Computed values

Q: What does r2SCAN+rVV10 give for W2SeS3 (space group P63/mmc)?
A: The net moment is 0.00 μB/atom.

Task: estimate the r2SCAN+D4 result for F16 Ge3 Mo1 O2 Te3 (space group C2).
Answer: density 4.52 g/cm³ and energy above competing phases -2 meV/atom

Task: estimate the the study of a defect (r2SCAN+rVV10, against HSE06's band edges) result for interstitial H in I-Cu2WS4 (space group I-42m).
Answer: defect's formation energy in mid-gap, under the growth that favours it 1.77 eV and formation energy of interstitial H⁺ at the valence-band top 0.60 eV

Q: What does PBEsol give for Ti13Rh4Pt15N6 (space group Pm-3m)?
A: The net moment is 0.00 μB/atom.

Q: What does the free ion's multiplets give for Eu2 Mo1 O6 (space group C2/c)?
A: The free f ion's effective moment at 300 K is 3.1 μB.

Task: estimate the r2SCAN+rVV10 result for As1 Hf1 Mn1 O8 (space group P21/m).
Answer: energy of formation -1.91 eV/atom

Q: What does r2SCAN give for O1 Si1 Ti3 (space group Cmcm)?
A: The elongation of the equilibrium shape is 1.28, the flatness of the equilibrium shape is 1.07, the share of the equilibrium shape on its main form of face is 54 %, the mean surface energy of the equilibrium shape is 1.88 J/m², the formation energy of a 5 nm particle is -1.394 eV per atom and the sphericity of the equilibrium shape is 0.90.

Task: estimate the r2SCAN result for the (100) surface of PdSb2 (space group Pa-3) (slab: large).
Answer: adsorption energy of O by r2SCAN 1.02 eV, adsorption energy of CO by r2SCAN -0.44 eV and adsorption energy of O less that of CO by r2SCAN 1.45 eV

Task: estimate the r2SCAN+rVV10 result for Be2 S3 Sb2 Sr4 (space group P-3m1).
Answer: net moment 0.00 μB/atom

Task: estimate the r2SCAN result for the (001) surface of Sr23SiO24 (space group Cm) (remark: may be polar).
Answer: surface energy 0.59 J/m2

Q: What does r2SCAN give for CsCl-type IrAl?
A: The volume is 13.4 Å³/atom.

Task: estimate the HSE06 result for B1 Be2 F2 H4 N1 O3 (space group R3).
Answer: theoretical band gap 8.07 eV
Measurements on B1 Be2 F2 H4 N1 O3 (R32) find an optical gap of 8.12 eV (UV absorption edge).

Q: What does r2SCAN+rVV10 give for As1 Ir2 S2 Sb1 (space group R3)?
A: The energy of formation is -0.64 eV/atom.

Task: estimate the HSEsol result for Na2 O2 Pb1 (space group Cmcm).
Answer: theoretical band gap 2.29 eV

Q: What does r2SCAN+rVV10 give for the Ac1 I3 (10-1) surface (space group P21/m)?
A: The surface energy is 0.11 J/m2.

Task: estimate the r2SCAN+rVV10 result for CdBe4Te5 (space group I-4m2).
Answer: net moment 0.00 μB/atom

Task: estimate the r2SCAN result for the As1 P1 Pd1 (100) surface (space group P213) (remark: on (100), with the saddle 0.33 eV below the gas).
Answer: barrier to splitting gaseous H2S in r2SCAN 0.00 eV

Q: What does G₀W₀@r2SCAN (with r2SCAN's spin-orbit coupling added) give for I2 Si2 Te3 (space group P-4)?
A: The theoretical least direct gap by G0W0 with spin-orbit coupling is 2.60 eV and the theoretical excess of the least direct gap over the band gap by G0W0 with spin-orbit coupling is 0.05 eV.

Q: What does r2SCAN give for Al2 Ba1 Cu3 (space group Cmcm)?
A: The energy of formation is -0.25 eV/atom.

Q: What does rev-vdW-DF2 give for As2 Ge3 Te6 (space group R-3m)?
A: The density is 6.25 g/cm³ and the energy above competing phases is 9 meV/atom.
Experiment gives it a density of 6.29 g/cm³ (trigonal, X-ray density).

Task: estimate the a search for hops corrected in HSE06 (with a learned potential, which alone relaxed some or all structures) result for SrGeO3 (space group Pm-3m) (ion: H, by: interstitial, directions: 3).
Answer: migration barrier for interstitial H in all three directions, by HSE06 0.30 eV

Task: estimate the r2SCAN+rVV10 result for GeSbO3(AsO4) (space group P21).
Answer: density-of-states mass of the electrons 0.43 mₑ, density-of-states mass of the holes 9.60 mₑ, electrons' least distance to the next band, among the states near their edge 2.24 eV, electron mass in the lightest direction 0.39 mₑ, electron mass in the heaviest direction 0.48 mₑ and distance from the electrons' edge to the other spin's 0.00 eV

Task: estimate the r2SCAN result for La1 N3 Pt1 Th1 (space group P-1).
Answer: net moment 0.00 μB/atom

Q: What does r2SCAN give for Al4 Cr1 Ga2 O24 Si1 V4 (space group P1)?
A: The net moment is 0.00 μB/atom.